Calculated properties

Compound	Space group	Case	Method	Remark	Computed direct band gap [eV]	experiment
Gd3Ga5O12	Ia-3d, cubic	-	r2SCANh	-	5.01	band gap = 5.7 eV (garnet, 298 K)
EuWO4	I41/a	-	LDA	-	0.32	-
Pd3P2S8	P-3m1, trigonal	r2SCAN+rVV10 optimized structure	QSGW	-	3.39	-
diamond cubic Si	Fd-3m	-	PBE0	-	3.96	smallest direct gap = 3.4 eV (diamond, approximate)
ReCl3	R-3m, rhombohedral	-	LDA	-	0.93	-
CrCl2	Pnnm	-	BLYP	it relaxed far from the starting structure	1.72	-
SrZrO3	Pnma, orthorhombic	-	HSE06	-	5.36	-
Cs2AgF4	Cmce, orthorhombic	-	HSE06+D3	-	3.12	-
Ce15B8N25	R-3c	-	B3LYP	-	0.81	-
RbPb2Br5	I4/mcm, tetragonal	r2SCAN+rVV10 optimized structure	G0W0 from r2SCAN	-	4.91	optical gap = 3.36 eV (tetragonal (NH4)Pb2Br5 type, powder, 300 K, diffuse reflectance UV-Vis)
russellite Bi2WO6	-	-	LAK	-	2.96	-
brucite Mg(OH)2	-	-	LDA	-	4.67	-
half-Heusler LiCdP	F-43m	on the r2SCAN structure	r2SCAN0	-	2.28	band gap = 1.3 eV (half-Heusler)
Ba6BiB3S12	P21/c, monoclinic	-	r2SCAN0	-	4.43	-
defect chalcopyrite ZnGa2Se4	-	geometry: r2SCAN	G0W0 from PBE	-	2.61	band gap = 2.2 eV (defect chalcopyrite, 298 K, approximate)
h-TbInO3	-	geometry: r2SCAN	DD-r2SCANH	4f levels left out	4.74	-